DFT results

With r2SCAN, we obtain for Fe6CoSi (space group P4/mmm, tetragonal) a shear modulus G of 86 GPa and a Young modulus of 224 GPa.
Calculations on HfPS (space group Immm, orthorhombic) with HSE06 yield a ΔH_f of -1.41 eV atom⁻¹.
Calculations on BI3 (space group P63/m, hexagonal) with HSE06 yield a theoretical E_g (direct) of 3.69 eV.
Calculations on hexagonal GeSb4Te7 (space group P-3m1) with vdW-DF-cx yield a cell volume per atom of 30.8 Å³ per atom.
Calculations on α-B2O3 (space group P3121, trigonal) with G0W0 from HSE06 yield a minimum direct G0W0 band gap (HSE06 starting point) of 11.05 eV and an E_g^dir − E_g (HSE06+G0W0) of 0.27 eV.
With r2SCAN+DMFT at 600 K with a fixed double counting, paramagnetic, we obtain for Mg6Fe23 (space group Fm-3m) a theoretical paramagnetic-phase band gap from dynamical mean-field theory of 0.0 eV, a max. local √⟨m_z²⟩ (DMFT) of 2.25 Bohr magnetons and a maximum persistent local moment μ_loc (one Cartesian component, paramagnetic DMFT) of 1.63 Bohr magnetons.
With r2SCAN, we obtain for NbVCr (space group Imma, orthorhombic) an incompressibility of 200 GPa.
Calculations on YZr4N4 (space group I4/m, tetragonal) (temperature: 1600) with PET-MAD, by classical dynamics yield a mean linear thermal expansion coefficient from 300 to 1600 K by molecular dynamics with a universal interatomic potential of 9.1 ppm/°C.
Calculations on the (010) surface of Ga2AlPSe3 (space group Cm) with r2SCAN+rVV10 yield a surface energy per unit area of 0.68 J/m^2.
With r2SCAN, we obtain for Ta4NbRe3 (space group Pmmm, orthorhombic) a cell volume per atom of 16.6 Å³ per atom.
Calculations on K2PtAs2 (space group Cmcm, orthorhombic) with HSE06 yield a theoretical E_g (direct) of 0.97 eV and a theoretical band-gap energy (incl. SOC) of 0.96 eV.
Calculations on TmCoSi2 (space group Cmcm) with PBEsol+DMFT at 600 K with a fixed double counting, paramagnetic (remark: 4f levels left out; 4f moments left out) yield a theoretical paramagnetic-phase band gap from dynamical mean-field theory of 0.0 eV, an effective mass enhancement from dynamical mean-field theory of 1.13, a Sommerfeld parameter γ per f.u. in dynamical mean-field theory (DMFT) of 4.8 mJ/(mol K²), a max. local √⟨m_z²⟩ (DMFT) of 1.32 Bohr magnetons and a maximum persistent local moment μ_loc (one Cartesian component, paramagnetic DMFT) of 0.08 Bohr magnetons.
With r2SCAN, we obtain for YMn4Al8 (space group I4/mmm, tetragonal) an incompressibility of 96 GPa.
Calculations on a TmPt2B(11-23) slab (space group P6222, hexagonal) with r2SCAN yield a surface energy per unit area of 2.01 J/m^2.
Calculations on Ni7Ge4 (space group Imm2, orthorhombic) with r2SCAN yield a net spin moment of 0.00 μ_B/atom.
Calculations on P4O7Se (space group P-1, triclinic) with the RPA on formation and cohesion (on r2SCAN's orbitals) yield a RPA cohesive energy of 4.39 eV atom⁻¹ and a RPA formation energy of -1.65 eV atom⁻¹.
Calculations on pyrite-type SiP2 (space group Pa-3, cubic) with r2SCAN yield a net spin moment of 0.00 μ_B/atom.
With HSE06, we obtain for half-Heusler NbCoSn a theoretical E_g (direct) of 1.68 eV.
Calculations on Na5Ni9O16 (space group P2/m, monoclinic) with r2SCAN+U yield a mass per unit volume of 4.97 g/cm^3, a decomposition energy ΔE_d (compound minus competing phases) of 31 meV atom⁻¹ and a DOS at the Fermi level of 0.10 per eV per atom.
With r2SCAN, we obtain for spinel ZnCr2Se4 an incompressibility of 78 GPa. In the lab, ZnCr2Se4 (Fd-3m) shows a bulk modulus of 74.2 GPa (powder, 300 K, synchrotron XRD in diamond anvil cell).
Calculations on NiTiF6 (space group R-3, rhombohedral) with r2SCAN+U+rVV10 yield a mass per unit volume of 3.83 g/cm^3 and a decomposition energy ΔE_d (compound minus competing phases) of -42 meV atom⁻¹.
Calculations on Mg3N2 (space group Ia-3) with r2SCAN yield a mass per unit volume of 2.74 g/cm^3, a decomposition energy ΔE_d (compound minus competing phases) of -366 meV atom⁻¹ and a cohesive energy of 3.86 eV atom⁻¹. In the lab, it shows a density of 2.712 g/cm³ (Mn2O3 type) and a cohesive energy of 439.58 kcal/mol (0 K).
Calculations on WMo (space group Fd-3m, cubic) with r2SCAN yield a ΔH_f of 0.00 eV atom⁻¹.
With r2SCAN, we obtain for Mn5Al2B2 (space group Cmce) an incompressibility of 123 GPa.
Calculations on MgTi4O8 (space group F-43m, cubic) with r2SCAN yield a shear modulus G of 70 GPa and a Young modulus of 181 GPa.
Calculations on vacancy-ordered double perovskite Rb2TeCl6 (space group Fm-3m, cubic) with diffusion Monte Carlo on cohesion (with LDA's fixed nodes, against r2SCAN+rVV10) yield a change in cohesive energy on going from DFT to diffusion QMC of -0.15 eV atom⁻¹.
With r2SCAN, we obtain for Ti3InC2 MAX phase a ΔH_f of -0.89 eV atom⁻¹.
With r2SCAN, we obtain for LaYPt8B2 (space group P6/mmm, hexagonal) a ΔH_f of -0.90 eV atom⁻¹.
Calculations on KNbS2 (space group P63/mmc, hexagonal) with HSE06 yield a theoretical E_gap of 1.36 eV.
Calculations on a dolomite-type SrSn(BO3)2(10-14) slab with r2SCAN yield a VBM depth below vacuum of 6.36 eV.
Calculations on a SmPtGe2(1 0 3) slab (space group Immm, orthorhombic) with r2SCAN yield a surface energy per unit area of 1.08 J/m^2.
With r2SCAN+rVV10, we obtain for Sr3Zr2O7 (space group I4/mmm, tetragonal) a net spin moment of 0.00 μ_B/atom.